When the (010) surface plane of Ta2O5 [Pmmn] (film thickness 19.5 Å) is calculated with vdW-DF-C09, the computed band-gap energy is 0.81 eV. In the lab, bulk Ta2O5 (phase not stated) shows a band gap of 4.0 eV.

We ran PBE+D3(BJ) on an atomically thin sheet of ordered SnS1.75Se0.25 [Pm] (layer count 1) and found that its computed band-gap energy is 1.36 eV.

When the (001) surface plane of wolframite-type InNbO4 (film thickness 7.8 Å) is calculated with PBE, the computed band-gap energy is 2.46 eV.

When CoNiGeSi3 [R3m] is calculated with PBEsol, the computed band-gap energy is 0.00 eV.

We ran HSE06@PBE on the (110) surface plane of RbInS2 [I-42d] (film thickness 7.8 Å) and found that its computed band-gap energy is 3.10 eV.

We ran PBEsol on the (001) surface plane of AuCu5 [P2/m] (film thickness 12.8 Å) and found that its computed band-gap energy is 0.00 eV.

We ran LDA on the (010) surface plane of CuAuTe [Cmcm] (film thickness 17.7 Å) and found that its computed band-gap energy is 0.00 eV.

When a sheet of Pb4SeS3 is calculated with HSE06@PBE, the computed band-gap energy is 2.10 eV.

When the (010) surface plane of RbCuBr3 [Pbcn] (film thickness 6.1 Å) is calculated with r²SCAN (remark: not the ground state), the computed band-gap energy is 0.59 eV.

We ran PBEsol on La8SnPb5 [I-4] and found that its computed band-gap energy is 0.00 eV.

When ZrSnS4 [Imma] is calculated with GLLB-SC, the computed band-gap energy is 1.29 eV.

We ran HSE06 on the (111) surface plane of ceria (CeO2) (film thickness 9.3 Å) and found that its computed band-gap energy is 3.55 eV. Experiment gives bulk CeO2 (fluorite, Fm-3m) a band gap of 3.2 eV (single crystal, UV-visible absorption).

We ran HSEsol on the (100) surface of RbCuTe [P4/nmm] (7.1 Å film) and found that its computed band-gap energy is 1.70 eV.

When the (001) surface plane of ZnAl2 [Immm] (film thickness 4.2 Å) is calculated with PBEsol, the computed band-gap energy is 0.00 eV.

We ran PBE0@PBE on ordered W0.5Mo0.5S2 [Cm] and found that its computed band-gap energy is 1.97 eV. Measurements on W0.5Mo0.5S2 (alloy, P63/mmc) find a band gap of 1.4 eV (photoluminescence at ambient conditions).

When Na2SbNbO6 [Fm-3m] is calculated with GW (G0W0 from PBE), the computed band-gap energy is 4.13 eV.

We ran revPBE on elpasolite Rb2NaScF6 and found that its computed band-gap energy is 6.92 eV.

We ran PBE on AlInO3 [R3c] and found that its computed band-gap energy is 2.73 eV.

When ordered Zr0.5Ti0.5Sn0.5Si0.5O4 [I-4m2] is calculated with HSEsol, the computed band-gap energy is 4.01 eV.

When Hg2TeSe [P-4m2] is calculated with r2SCAN+D3(BJ)-ATM, the computed band-gap energy is 0.00 eV.

When K2PtC2 [P-3m1] is calculated with HSE06@PBE, the computed band-gap energy is 1.71 eV.

We ran PBE on the (001) surface plane of CrF2 [P2_1/c] (film thickness 4.7 Å) and found that its computed band-gap energy is 0.00 eV.

When the (11-20) surface plane of CuZn [R-3m] (film thickness 3.9 Å) is calculated with LDA, the computed band-gap energy is 0.00 eV. As measured, bulk CuZn (Pm-3m) has a band gap of 0 eV (metallic, no gap).

When In3TeSeS [Cm] is calculated with PBE+D3(BJ), the computed band-gap energy is 0.38 eV.